Simulation summary

| Crystal | Space group | System | Functional | Remark | Result | experiment |
|---|---|---|---|---|---|---|
| NbCoSi | Pnma | - | r2SCAN meta-GGA | - | density 7.56 g/cm3; cohesive energy 5.95 eV atom⁻¹; density of states at the Fermi level 0.25 per eV per atom | - |
| Cu2Sc2O5 | Pna21 | - | r2SCAN meta-GGA | - | atomic volume 11 Å^3/atom | volume = 11.26 Å³/atom (diffraction) |
| PbAsO2I | Cc | - | HSE06+D3 | - | enthalpy of formation -1.0 eV atom⁻¹ | - |
| KBa2NbO4(O2) | Pnma | - | r2SCAN meta-GGA | - | density 4.38 g/cm3; formation energy ΔEcp relative to the most competing phases 52 meV atom⁻¹; cohesive energy 5.43 eV atom⁻¹ | - |
| LuZr2NiPt2Sn2Bi (1 0 0) surface | C2221 | non-spin-polarized | r2SCAN meta-GGA | - | surface energy γ 1.6 J m-2 | - |
| Sc2ZrRe3Os2 (12-32) surface | R-3m | - | r2SCAN meta-GGA | - | surface energy γ 2.7 J m-2 | - |
| CuMn2AlO6 | Ibca | - | r2SCAN+U | - | B0 199 GPa | - |
| CoNi | R-3m | - | r2SCAN meta-GGA | - | maximum magnetic moment on an individual atom 1.93 μ_B; saturation magnetisation μ_0M_s 1.39 T; absolute DOS spin polarization at EF 71 %; magnetic energy difference ΔE = E_other − EFM (lowest-energy other order) 25 meV per magnetic atom | CoNi (alloy, Fm-3m): saturation moment per atom = 1.235 μB (magnetic induction); CoNi (Fm-3m): ordered moment = 1.8 μB (for Co, neutron diffraction) |
| Sr5ZnSn2N2 | P4/mmm | - | r2SCAN meta-GGA | - | magnetic moment per atom 0.0 Bohr magnetons per atom | - |
| La3Ni7Ge | Pn-3m | - | r2SCAN meta-GGA | - | atomic volume 17 Å^3/atom | - |
| Ga3Zr8Si5Te8 | P-4m2 | - | r2SCAN meta-GGA | - | density of states at the Fermi level 0.308 per eV per atom | - |
| NiV2O6 | Pmc21 | - | r2SCAN+U | - | calculated band gap Eg 2.0 eV | - |
| Hg2Al2Hf9N6 | P-3m1 | - | r2SCAN meta-GGA | - | atomic volume 15 Å^3/atom | - |
| CrNb2SiO10 | P-4 | - | HSE06 hybrid DFT | - | calculated lowest direct bandgap 2.44 eV; calculated band gap with SOC 2.06 eV | - |
| BeWN2 (01-15) surface | R3m | - | r2SCAN meta-GGA | may be polar | surface energy γ 2.9 J m-2 | - |
| Ti4Pt2C2N | P-3m1 | - | DFT (PBEsol) | - | modulus of rigidity 115 GPa; E 299 GPa | - |
| Mo5B5Sb | Cmmm | - | r2SCAN meta-GGA | - | magnetic moment per atom 0.0 Bohr magnetons per atom | - |
| BeAl2B2 | Cmmm | - | r2SCAN meta-GGA | - | atomic volume 10 Å^3/atom | - |
| VSbO5 | P41212 | - | r2SCAN+U+rVV10 | - | density 3.90 g/cm3; formation energy ΔEcp relative to the most competing phases -10 meV atom⁻¹ | - |
| TiCuH | P4/nmm | (102) surface, slab: large | RPBE | - | H adsorption energy (RPBE) -0.92 eV | - |
| MnIr3Ga2 (0 1 1) surface | Immm | - | r2SCAN meta-GGA | - | surface energy γ 2.3 J m-2 | - |
| Mg3NiTi4O12 | R-3 | - | r2SCAN meta-GGA | - | B0 184 GPa | - |
| MnSiAs2O6 | P21/c | V_O^0 center, oxygen-rich environment | r2SCAN+U | - | defect formation enthalpy ΔHf 3.3 eV | - |
| LiMg2AlTe4 | I-4 | - | HSE06 hybrid DFT | - | calculated band gap Eg 3.0 eV | - |